Computed values

crystal	symmetry	system	functional	theoretical band-gap energy [eV]	observed
Ga₄Al₂PSb₅	P3m1, trigonal	uniaxially strained by +2.25% along [1-100]	HSEsol	0.21	-
KLaZr₂O₆	Amm2, orthorhombic	-	LDA	3.16	-
MoPt₂Se₅Te	Cm, monoclinic	-	HSE06	0.49	-
ordered Ca₂IrCoAl₀.₅Ga₀.₅	C2, monoclinic	-	r2SCAN	0.00	-
Nb2SSeTe2	P3m1	+1% biaxial strain in the (0001) plane	HISS+SOC	0.00	-
Ti₃V₂C₃N₂	I4/mmm, tetragonal	lattice fixed to that of Hf₃V₂C₃N₂	HSE06	0.00	-
Li₄RuO₄	I4/m, tetragonal	-	HSE06	0.00	-
ZnGeN₂	R-3m, rhombohedral	-	WC	0.00	ZnGeN2 (Pna21): band gap = 3.2 eV (powder, diffuse reflectance at room temperature)
CdSbO₂F	P2₁/m, monoclinic	uniaxially strained by -1% along [010]	HSE06+D3	3.09	-
BiOF	R-3m, rhombohedral	-	HSE06+D3(BJ)	4.02	BiOF (P4/nmm): band gap = 3.64 eV
Co₄Ga₃Pb	R-3m, rhombohedral	-	r2SCAN	0.00	-
C₂I₄O₂Pt₂	C2/c, monoclinic	under 2 GPa	evGW@r²SCAN	3.32	-
Eu₂H₃Br	P-3m1, trigonal	-	HSE06	1.01	-
ordered Sr₀.₅Ca₀.₅MgZnGe₂	C222, orthorhombic	-	MS-B86bl	0.00	-
ordered Cs₀.₅K₁.₅S	P-4m2, tetragonal	lattice fixed to that of CsRb₃S₂	DD-r²SCANH	3.94	-
ordered AlP₀.₅Sb₀.₅	P3m1, trigonal	-	HSE12s	0.88	-
A7 P	R-3m, rhombohedral	uniaxially strained by -0.5% along [1-100]	HSE06+D3(BJ)	0.00	unstrained P (bulk phosphorene (black phosphorus)): band gap = 0.3 eV (298 K, bulk)
ordered Hg₀.₂₅Cd₀.₇₅Te₀.₂₅Se₀.₇₅	R3m, rhombohedral	-	HSE06	0.94	-
Ti₄MnCu₃	P4/mmm, tetragonal	-	HSE06	0.00	-
Zr₄CoNi	I422, tetragonal	-	HSE12	0.00	-
Fe₂Pd₈Ni	C2/m, monoclinic	-	TM	0.00	-
Y₂WO₆	C2/m, monoclinic	-	HSE06	3.41	-
MnAl₆Ga₂	P-62m, hexagonal	-	LDA	0.00	-
La₂ScAlO₆	P-6m2, hexagonal	-	PBEsol+SOC	1.54	-
Ta3NbW2C3	P3m1	P3m1 order with 25% unlike pairs	HSEsol	0.00	-
H₂TeNF₅	P2₁, monoclinic	under 1.5 GPa	GW (G₀W₀@HSE06)	6.81	-
hexagonal Gd2O3	P-3m1	+1.5% biaxial strain in the (10-10) plane	r2SCAN	4.12	unstrained Gd2O3 (bixbyite, Ia-3): band gap = 5.3 eV
Ta₅Hf₃	P4/mmm, tetragonal	-	r2SCAN	0.00	-
Rh4Sb4SeS3	R3	-1.5% biaxial strain in the (0001) plane	SCAN0	2.32	-
YPd₂Sn₂	P4/nmm, tetragonal	-	PBEsol	0.00	-
Al₇P₅As₂	R3m, rhombohedral	-	GW (G₀W₀@PBEsol)	1.81	-
Zn₂V₃MnO₈	R-3m, rhombohedral	-	r2SCAN	0.00	-